{"formula": "MnIrCoGe", "sg": "F-43m", "case": "pressurized to 12 GPa", "xc": "LAK", "volume [Å³ per atom]": 12.8}
{"formula": "SrPdCu4", "sg": "P-6m2", "xc": "HSE12s", "volume [Å³ per atom]": 17.1}
{"formula": "Mo3N", "sg": "P-6m2", "xc": "optB88-vdW", "volume [Å³ per atom]": 13.3}
{"formula": "CaLaPdZn2", "sg": "Imm2", "case": "+2.4% (100) biaxial strain", "xc": "HSE06", "volume [Å³ per atom]": 23.8}
{"formula": "Fe4CoSn", "sg": "P4/mmm", "xc": "PET-OMat-S (machine-learned potential)", "volume [Å³ per atom]": 12.8}
{"formula": "rutile-type ruthenium dioxide", "experimental value": "volume = 10.45 Å³/atom (diffraction)", "xc": "PBEsol", "volume [Å³ per atom]": 10.3}
{"formula": "hcp K", "sg": "P63/mmc", "experimental value": "K (Im-3m): volume = 71.77 Å³/atom (66 K, diffraction)", "xc": "r2SCAN-L", "volume [Å³ per atom]": 72.5}
{"formula": "SeO2", "sg": "C2/c", "experimental value": "SeO2 (P42/mbc): volume = 14.65 Å³/atom (173 K, diffraction)", "xc": "rev-vdW-DF2", "volume [Å³ per atom]": 15.6}
{"formula": "TiAlMoNi", "sg": "Cmm2", "xc": "PBEsol", "volume [Å³ per atom]": 13.8}
{"formula": "half-Heusler TiNiSb", "experimental value": "volume = 16.87 Å³/atom (diffraction)", "xc": "MS1", "volume [Å³ per atom]": 17.1}
{"formula": "ordered Si0.5Ge0.5", "sg": "Pmma", "xc": "GFN1-xTB (tight binding)", "volume [Å³ per atom]": 23.1}
{"formula": "Cs4HCl2Br", "sg": "P2/m", "xc": "r2SCAN+D4", "volume [Å³ per atom]": 42.3}
{"formula": "Ti4NiPt3Ge4", "sg": "P-43m", "xc": "LDA", "volume [Å³ per atom]": 16.2}
{"formula": "Mn2Fe2Ni", "sg": "I4mm", "case": "uniaxially strained by -0.5% along [001]", "xc": "PBEsol", "remark": "doubtful", "volume [Å³ per atom]": 10.6}
{"formula": "rock-salt PbSe", "sg": "Fm-3m", "case": "-2.4% uniaxial strain along [111]", "experimental value": "unstrained PbSe (Fm-3m): volume = 28.71 Å³/atom (diffraction)", "xc": "rSCAN", "volume [Å³ per atom]": 29.2}
{"formula": "Cs3AuI2", "sg": "I4/mmm", "xc": "MACE-MPA-0 (machine-learned potential)", "volume [Å³ per atom]": 57.2}
{"formula": "Nb2CrMo3", "sg": "R-3m", "xc": "r²SCAN", "volume [Å³ per atom]": 16.3}
{"formula": "Rb3P", "sg": "P63/mmc", "xc": "MACE-MPA-0 (machine-learned potential)", "volume [Å³ per atom]": 41.0}
{"formula": "ordered Ga2GeTe0.5Se0.5", "sg": "I-4", "xc": "PBEsol+D3", "volume [Å³ per atom]": 24.6}
{"formula": "InGa3P2Sb2", "sg": "R3m", "xc": "HISS+SOC", "volume [Å³ per atom]": 25.3}
{"formula": "ordered Mg0.5Cd0.5SiAs2", "sg": "I-4", "case": "uniaxially strained by -1.2% along [110]", "xc": "r²SCAN", "volume [Å³ per atom]": 23.5}
{"formula": "Ta2Ni2Sn", "sg": "Cmmm", "xc": "HISS", "volume [Å³ per atom]": 15.2}
{"formula": "GdScO2", "sg": "R-3m", "xc": "PBEsol", "volume [Å³ per atom]": 17.0}
{"formula": "ZrSnO4", "sg": "P-421m", "case": "2 + 2 superlattice", "xc": "r²SCAN", "volume [Å³ per atom]": 12.5}